crystal	symmetry	system	theory	result	measured
zinc-blende gallium(III) arsenide	F4̄3m	-	SG4	mean atomic volume 22.6 Å³ per atom	volume 22.59 Å³/atom (diffraction)
monoclinic Re₃FeB₄	Pm	-	DFT-PBEsol	near-Fermi-level density of states (DOS, window half-width ≈ 0.4 eV) 0.581 states/eV per atom; spin polarization near the Fermi level -16.40 %; G_Hill 151.4 GPa; VRH-averaged elastic modulus E 397.9 GPa; maximum zone-centre phonon frequency ω_max of the modelled cell 827.1 1/cm; maximum local spin moment 1.207 μ_B	-
SrLaAgCu	F-43m	-	hybrid DFT (HSE06)	calculated band-gap energy 0.00 eV	-
trigonal HfTi₂ZrN₄	P3m1	on the lattice of HfTi2MoN4	DFT (r2SCAN)	ρ(300 K) 22.9 μΩ·cm	-